First-principles data

According to r²SCAN, CsH$_4$LiMg [#129] has a heat of formation of -0.3 eV atom⁻¹.
At the HSE level, Al$_3$O$_8$V$_2$ [#4] shows a cell volume per atom of 9 Å³ per atom.
At the r²SCAN level, Ga5RuO4 [P2/m] shows a crystallographic density D$_x$ of 6.40 g/cc, a ΔE vs. competing phases of 193 meV/atom, an E$_{coh}$ of 4.52 eV atom⁻¹ and a density of states at the Fermi level of 0.06 per eV per atom.
At the r²SCAN level, Ba2Sr2MnFeTaWO12 [P-4] shows a maximum local magnetic moment of 3.95 Bohr magnetons, a net magnetization of 0.00 T and an energetic preference for ferromagnetism over the lowest-lying alternative ordering of -16 meV per magnetic atom.
At the r²SCAN+U level, MnO$_2$Sr [#156] shows a net magnetization after relaxing the spin orientations of 0.00 T and a net moment per magnetic atom from an unconstrained noncollinear calculation of 0.00 Bohr magnetons.
According to r²SCAN, the (102) surface plane of O$_2$TeZr$_2$ [#139] has a work function Φ of 3.3 eV.
According to r²SCAN+rVV10, AlSi2Bi [P2221] has a theoretical E$_{gap}$ of 0.0 eV.
According to r²SCAN+rVV10, Ag$_3$Sn$_2$Te$_5$ [#166] has a shear elastic modulus of 21 GPa and a Young's modulus of elasticity of 56 GPa.
According to DD-RSH-CAM with spin-orbit coupling, Zn2Ti3O8 [P63mc] has a theoretical E$_{gap}$ of 5.3 eV.
At the r²SCAN level, Fe$_4$SiTa [#36] shows a cell volume per atom of 13 Å³ per atom.
At the r²SCAN+U level, VO2 [I4/m] shows a heat of formation of -2.5 eV atom⁻¹. When VO2 (P21/c) is measured, the formation enthalpy is -713 kJ/mol (298 K).
At the r²SCAN level, the (111) surface plane of CoInRh$_2$ [#225] shows a surface energy per unit area of 2.0 J/m².
According to r²SCAN+rVV10, Ag$_2$CdSnTe$_4$ [#121] has a cell volume per atom of 33 Å³ per atom.
According to r²SCAN+rVV10, BiIrO$_3$ [#11] has a heat of formation of -0.9 eV atom⁻¹.
According to r²SCAN, MoO$_6$PdRu [#48] has a heat of formation of -1.3 eV atom⁻¹.
At the r²SCAN+U level, CoScZrO5 [P21/c] shows a crystallographic density D$_x$ of 5.36 g/cc and a ΔE vs. competing phases of 43 meV/atom.
At the r²SCAN+rVV10 level, PdCu2Sb2 [P21/m] shows a crystallographic density D$_x$ of 8.52 g/cc, a ΔE vs. competing phases of 97 meV/atom, an E$_{coh}$ of 3.78 eV atom⁻¹ and a density of states at the Fermi level of 0.32 per eV per atom.
At the r²SCAN level, MgZnO2 [P3m1] shows a bulk elastic modulus of 137 GPa.
According to r²SCAN, MnTe$_2$ [#227] has a cell volume per atom of 28 Å³ per atom. In experiments on MnTe2 (Pa-3), the volume is 27.89 Å³/atom (diffraction).
According to r²SCAN, Ag$_6$BaV [#6] has a magnetic moment per atom of 0.0 Bohr magnetons per atom.
At the r²SCAN level, O$_3$SrV [#194] shows a bulk elastic modulus of 156 GPa.
At the r²SCAN level, Ga$_4$O$_3$ [#1] shows a crystallographic density D$_x$ of 5.19 g/cc, a ΔE vs. competing phases of 222 meV/atom, an E$_{coh}$ of 4.13 eV atom⁻¹ and a density of states at the Fermi level of 0.01 per eV per atom.
At the r²SCAN level, Co$_3$Fe$_3$Pt$_2$ [#166] shows a heat of formation of -0.2 eV atom⁻¹.
At the PBEsol+DMFT at 600 K with a fixed double counting level, La$_2$RuZn$_4$ [#129] shows a DMFT magnetic-ion character of the band-edge states (lesser of the two edge values, 0 if there is no gap or a broad band defines it) of 0.00 %.